compound	symmetry	system	experiment	method	result
TlNiAlF6	P312	+1.2% biaxial strain in the (0001) plane	-	HSE06	largest single-site spin moment (m_max) 1.799 Bohr magnetons; total energy per atom referenced to zero strain 1.036 meV/atom; average in-plane stress (σxx + σyy)/2 (tensile > 0) 1.312 GPa
PuGa	I4/mmm	-	-	PBEsol	formation enthalpy -0.52 eV/atom
Mg2Hg2ZnTe5	R3m	25% unlike-species pairs, R3m ordering	-	PBEsol	cell volume per atom 32.8 Å^3/atom
Tl2Ni3Se4	Fmmm	-	-	HSE06	unit-cell parameter a 6.051 Å; lattice constant b 10.49 Å; c lattice constant 13.29 Å; D_calc 7.096 g/cc; ⟨dNN⟩ 2.585 Å; minimum first-shell distance around Tl 3.514 Å
Al8As3Sb5	R3m	38% unlike-species pairs, R3m ordering	-	PBEsol	formation enthalpy -0.20 eV/atom
CaPt2GaSi	P4/nmm	-	-	PBEsol	average DOS within approximately ±0.2 eV of the Fermi level 0.558 states/eV per atom
CoPt3	Pm-3m	+1% [001] uniaxial strain	unstrained Co0.25Pt0.75 (Pm-3m): saturation moment per atom = 0.7 μB	MS-PBEl	net spin moment 0.77 μ_B/atom
CoCuO4	I41md	at 12 GPa	-	HSE06	net spin moment 0.33 μ_B/atom
CoIn2TiO6	R3	-	-	HSE12s	largest single-site spin moment (m_max) 2.756 Bohr magnetons
V3GaC2	P63/mmc	-	-	r2SCAN	unit-cell parameter a 2.919 Å; c lattice constant 17.62 Å; D_calc 6.295 g/cc; ⟨dNN⟩ 2.128 Å
HfZrCoSi2	I-4m2	-	-	HSE06	calculated energy band gap 0.00 eV
VOBr2	Immm	ferromagnetic order	-	r2SCAN+D3(BJ)	largest single-site spin moment (m_max) 1.121 Bohr magnetons
SbAs3Se6	P21/m	-	-	PET-OMAD-S+D3(BJ) (machine-learned potential)	formation enthalpy -0.13 eV/atom
Ti2Ni4ZnAl	P-3m1	-2.4% uniaxial strain along [1-100]	-	r2SCAN	avg. transverse strain εT 0.816 %
Li7TaO6	R3	-	-	PBEsol	directional harmonic mean hole mass ⟨1/mh*⟩⁻¹ 1.146 m₀
Ba2LaCoO6	Fm-3m	+1% equibiaxial strain in (001)	-	PBEsol	net spin moment 0.20 μ_B/atom